Computed values

## WSeTe, atomically thin sheet, two layers, turned 180°, Te over Se
PBE+D3(BJ) results
interlayer binding energy of the bilayer: 0.390 J/m^2

## HfTiTaNbN4 (P2/m), 1 + 1 superlattice
r²SCAN results
density of electronic states g(E) within roughly 0.4 eV on either side of the Fermi level: 0.389 states/eV per atom

## Hf2N2IBr, atomically thin sheet, two layers, parallel, I over Br
PBE+D3(BJ) results
remark: doubtful
ionization potential: 5.32 eV

## HfTiCN (P3m1), 1 + 1 superlattice
MACE-MPA-0 (machine-learned potential) results
G_H: 132.0 GPa
E_VRH: 332.8 GPa
ω_max(Γ) of the simulation cell: 629.5 1/cm
Hill-averaged Poisson ratio: 0.260
polycrystalline longitudinal sound velocity: 6.577 km s⁻¹
shear sound speed (polycrystalline): 3.745 km s⁻¹
measured: HfTiCN (alloy, Fm-3m): Poisson's ratio = 0.21 (sound velocity)

## Fe2Co2PdPtNi2 (Pmmm), 1 + 1 superlattice
PBE results
density of electronic states g(E) within roughly 0.4 eV on either side of the Fermi level: 0.765 states/eV per atom
spin polarisation in the vicinity of the Fermi level: -52.58 %
largest atomic spin magnetic moment: 2.939 Bohr magnetons

## Pb (Fm-3m)
PBE results
remark: doubtful
density of electronic states g(E) within roughly 0.4 eV on either side of the Fermi level: 0.530 states/eV per atom

## PtTe, sheet, two layers, parallel, Te over Te
LDA results
work function Φ: 4.71 eV

## PdIrCo4Pt2 (P2/m), 1 + 1 superlattice
PBE results
calculated bandgap energy: 0.00 eV